ZrSeTe, sheet | r2SCAN | unit-cell parameter a: 3.828 angstrom | mean nearest-neighbor separation: 2.784 angstrom | thickness t measured between outermost atomic centres: 3.504 angstrom
Na2S [#225], at 4 GPa | LDA+SOC | volume per atom: 19.7 Å³ per atom [lab value: Na2S (Fm-3m) at ambient pressure: volume = 23.39 Å³/atom (diffraction)]
Sn2GeSiO8 [#115] | rigid-ion Morse (force field) | bulk modulus B: 95 GPa
Sr2SCl2 [#72] | PBE | heat of formation: -2.23 eV/atom
Sn4Ge4SeTe7 [Cm] | r2SCAN | heat of formation: -0.15 eV/atom
Sr2SO5 [#12] | PBEsol | volume per atom: 15.3 Å³ per atom
Cs2RbFeF5 [#127] | r2SCAN | magnetic moment per atom: 0.45 μB per atom
cuprostibite (Cu2Sb) | WC | DOS near E_F (about ±0.2 eV): 0.295 states/eV per atom
Ti8BiO7 [#65], +1.2% biaxial strain in the (001) plane | PBE | maximum distance from Ti to its first-shell neighbors: 2.095 angstrom | out-of-plane strain normal to (001): -0.782 %
Cs2Se [#43] | WC (remark: doubtful: it includes the strain energy of another functional's geometry) | heat of formation: -1.03 eV/atom
Li2AuSn [F-43m] | PBEsol+D3(BJ) | volume per atom: 15.9 Å³ per atom [lab value: volume = 16.68 Å³/atom (diffraction)]
Pb3GeSn2 [#8] | RPBE | computed energy gap: 0.00 eV
ZrSiO4 [#65] | r2SCAN (remark: without LO-TO splitting) | highest Γ-point phonon frequency: 856 cm^-1 [lab value: ZrSiO4 (zircon, tetragonal, I41/amd): highest zone-centre phonon = 1008 cm⁻¹ (Raman spectroscopy)]
Cs2RbBiF6 [#225] | PBE | directionally averaged hole effective mass (harmonic mean): 1.303 m0
In2CO [#156] | r2SCAN | volume per atom: 16.5 Å³ per atom
Co2Cu2Al [#44], -1.5% uniaxial strain along [100] | PBEsol (remark: doubtful) | uniaxial tensile stress (negative in compression): -2.295 GPa